Computed values

Compound & Space group & Case & Method & Remark & Result & experiment \\
\hline
Al2Se3 & R3 & neutral vacancy on the Al sublattice (3-fold site), 30-atom simulation cell & AM05 & doubtful & total magnetization of the cell 0.001 μB; maximum atom-resolved spin moment 0.000 μB & - \\
Si3C2Ge & C2 & - & PBE & - & enthalpy of formation 0.2 eV/atom & - \\
Mo3ReS8 & Cm & - & PBE+D3(BJ) & - & enthalpy of formation -0.9 eV/atom & - \\
γ-TiAl & P4/mmm & Zr atom occupying a Ti lattice site, doped with 12.5% zirconium & PBEsol & - & average DOS within approximately ±0.4 eV of the Fermi level 0.860 states/eV per atom & - \\
NaYAsBr & P4/mmm & neutral Y interstitial, 32-atom simulation cell & TPSS & - & average DOS within approximately ±0.4 eV of the Fermi level 0.197 states/eV per atom & - \\
Ga3Al3N5P & P3m1 & neutral vacancy on the Ga sublattice (site 1 of 3), 36-atom simulation cell & SCAN & - & average DOS within approximately ±0.4 eV of the Fermi level 0.218 states/eV per atom & - \\
BaCd2P2 (10-11) surface & P-3m1 & 3.4 Å thick & RPBE & - & calculated lowest direct bandgap 1.226 eV & bulk BaCd2P2 (P-3m1): band gap = 1.46 eV (powder, photoluminescence) \\
Cu3PTe4 & I-42m & Zn atom occupying a Cu lattice site (site 1 of 2), substitution level 1/12 & PBEsol & - & average DOS within approximately ±0.4 eV of the Fermi level 0.313 states/eV per atom & - \\
MoSTe & - & Br atom occupying a Te lattice site in a sheet, substitution level 1/12 & PET-OMat-S+D3(BJ) (machine-learned potential) & - & ΔE_sub -0.2 eV & - \\
L11 NiCu (11-20) surface & R-3m & 3.7 Å thick & PBEsol & - & vacuum work function 4.6 eV & - \\
Ge2TiSnO6 & R3m & Nb substituting for Ti, 1 in 4 & SevenNet-l3i5 (machine-learned potential) & - & ΔE_sub 1.4 eV & - \\
Ru & - & thin film exposing the (111) face, ~13 Å thick & LDA & - & average DOS within approximately ±0.2 eV of the Fermi level 1.215 states/eV per atom & - \\